Simulation summary

| formula | symmetry | system | experiment | theory | remark | highest phonon wavenumber at q = 0 (without LO–TO splitting) [cm^-1] |
|---|---|---|---|---|---|---|
| GaInAlN3 | Imm2 | - | - | MACE-MPA-0 (machine-learned potential) | without LO-TO splitting | 579 |
| wurtzite cadmium selenide | P63mc, hexagonal | [11-20]–[1-100] shear strain: +0.75% | - | DFT-LDA | without LO-TO splitting | 193 |
| Pb3Se2Te | I4/mmm, tetragonal | - | - | GGA-PBEsol | without LO-TO splitting | 117 |
| Ti4Fe2CN | P-3m1 | - | - | SevenNet-0 (machine-learned potential) | without LO-TO splitting | 545 |
| GeO4Sn | Cmmm, orthorhombic | ε_biax = -2% in the (001) plane | - | PET-OMat-S (machine-learned potential) | without LO-TO splitting | 772 |
| Hg2SSe | P3m1 | - | - | PET-MAD-S 1.6 (machine-learned potential) | without LO-TO splitting | 263 |
| wurtzite aluminum phosphide | - | - | - | MACE-MPA-0 (machine-learned potential) | without LO-TO splitting | 397 |
| WC-type tantalum nitride | - | ε_biax = -3% in the (0001) plane | - | optB88-vdW | without LO-TO splitting | 566 |
| wurtzite GeSi | - | - | Si0.5Ge0.5 (diamond-type random alloy, Fd-3m): highest zone-centre phonon 490 cm⁻¹ (film, 300 K, Raman scattering) | GFN1-xTB (tight binding) | without LO-TO splitting | 333 |
| NbSe4W | P-6m2, hexagonal | ε_biax = -3.6% in the (0001) plane | - | GFN1-xTB (tight binding) | without LO-TO splitting | 308 |
| AsIn2P | P-4m2, tetragonal | [001]–[100] shear strain: +2.25% | - | GGA-PBEsol | without LO-TO splitting | 297 |
| zinc indium sulfide (ZnIn2S4) | I-4, tetragonal | - | - | GGA-PBEsol | without LO-TO splitting | 328 |
| InTe | P63/mmc | -1.2% biaxial strain in the (0001) plane | - | PBE+D3(BJ) | without LO-TO splitting | 206 |
| Bi2ClLaO4 | P4/mmm, tetragonal | [110]–[001] shear strain: +1.5% | - | r²SCAN | without LO-TO splitting | 517 |
| CuO2Zn | P3m1, trigonal | - | - | MACE-MPA-0 (machine-learned potential) | without LO-TO splitting | 441 |
| wurtzite boron arsenide | - | ε_biax = +1.2% in the (0001) plane | unstrained BAs (zinc blende, F-43m): highest zone-centre phonon 698 cm⁻¹ (single crystal, 294 K, Raman spectroscopy) | GGA-PBEsol | without LO-TO splitting | 694 |
| Si4TaW | Cmmm, orthorhombic | ε = -2.25% along [001], all other strain components zero | - | GGA-PBEsol | without LO-TO splitting | 419 |
| Mo2S3Se | P3m1 | +1% uniaxial strain along [11-20], other dimensions held | - | PBE+D3(BJ) | without LO-TO splitting | 459 |
| L10 iron palladium | - | - | - | MACE-MPA-0 (machine-learned potential) | without LO-TO splitting | 208 |
| Hf2KO6Sb | I-42m, tetragonal | - | - | MACE-MPA-0 (machine-learned potential) | without LO-TO splitting | 749 |
| barium tritelluride (BaTe3) | P-421m, tetragonal | - | - | GGA-PBEsol | without LO-TO splitting | 145 |
| BiNa6Sb | P-6m2, hexagonal | ε = +1% along [1-100], all other strain components zero | - | PET-MAD-S 1.6 (machine-learned potential) | without LO-TO splitting | 199 |
| Ge3Sn | P63mc, hexagonal | +1% biaxial (0001) strain at constant perpendicular cell length | - | MACE-MPA-0 (machine-learned potential) | without LO-TO splitting | 232 |
| marcasite-type osmium diphosphide | - | ε_[100] = -2%, uniaxial | - | r²SCAN | without LO-TO splitting | 543 |